- Sc6ZnTe2 [P-62m], gap: HSE06, wavelength: 248, period: 100, width: 30, height: 150: Meep, on r2SCAN wire-grid extinction ratio at 248 nm 31.9 dB, wire-grid transmittance at 248 nm 44 %
- Sr₂CaSn₂N₂ [P2₁/m, No. 11]: DFT (r2SCAN) formation energy -0.71 eV per atom
- SiTeS [C2/m]: r2SCAN+rVV10 with independent particles and HSE06's gap, at 589 nm birefringence at 589 nm, if that lies below the direct gap 0.612, refractive index at 589 nm, if that lies below the direct gap 2.65
- CsKSe₃ [Cmc2₁, No. 36]: r2SCAN+rVV10 net magnetic moment 0.00 μB per atom
- Sc2SnO5 [Cmc21]: DFT (r2SCAN) formation energy -3.07 eV per atom
- NaZn₂GaTe₄ [I-4, No. 82]: hybrid DFT (HSE06) calculated least direct gap 1.49 eV
- Pr₃In₂Sn₃(110) [Cmcm, No. 63]: DFT (r2SCAN) work function 3.68 eV
- Hg2BeTe3 [Cmc21]: r2SCANh volume 30.1 Å³ per atom
- strontium phosphide [I-42d, No. 122]: DFT (r2SCAN) density 3.54 g/cm³, energy above competing phases -30 meV/atom, cohesive energy 3.69 eV/atom [experiment: Sr3P2 (phase not stated): density 2.68 g/cm³]
- Gd₅Y₃O₁₂ [I2₁2₁2₁, No. 24]: DFT (r2SCAN) (remark: without LO-TO splitting) highest zone-center phonon frequency 575 cm⁻¹
- perovskite terbium scandate: hybrid DFT (HSE06) (remark: 4f levels left out) calculated least direct gap 6.37 eV [experiment: TbScO3 (Pnma): band gap 5.61 eV (film, ellipsometry)]
- ScTi₂N₂ [R-3m, No. 166], spin-orbit: if heavy: linear response in r2SCAN electron-phonon coupling λ 0.38
- BaSF [C2/m, No. 12]: DFT (r2SCAN) volume 22.8 Å³ per atom [experiment: volume 22.68 Å³/atom (293 K, diffraction)]
- Al₂BiAs(100) [P-4m2, No. 115]: r2SCAN+rVV10 surface energy 0.69 J/m²
- Ta₃NbV₄O₂₀ [Pm, No. 6]: r2SCAN+rVV10 formation energy -2.81 eV per atom
- La₂Fe₂S₅(010) [Cmc2₁, No. 36]: DFT (r2SCAN) surface energy 0.50 J/m²
- Sc₆As₅Te [C2/m, No. 12]: DFT (r2SCAN) formation energy -1.57 eV per atom
- KAu(SO₄)₂ [C2/c, No. 15]: r2SCAN+rVV10 net magnetic moment 0.00 μB per atom
- rubidium peroxide [Immm, No. 71]: PBEsol, with the gap widened to HSE06's electronic permittivity with the gap widened to HSE06's 2.5, static permittivity with the gap widened to HSE06's 5.9
- La₄Te₃S(01-15) [R-3m, No. 166]: r2SCAN+rVV10 surface energy 0.77 J/m²
- Ni₃RuSi₄ [Pm, No. 6]: DFT (r2SCAN) volume 12.3 Å³ per atom
- CaAl9HfO15(BO3) [P63/m]: DFT (r2SCAN) formation energy -3.33 eV per atom
- PbSc₂Te₄ [C2/m, No. 12]: r2SCAN+rVV10 calculated band gap 0.47 eV
- pyrochlore yttrium pyrogermanate: DFT (r2SCAN) density 5.93 g/cm³, energy above competing phases -48 meV/atom, cohesive energy 6.12 eV/atom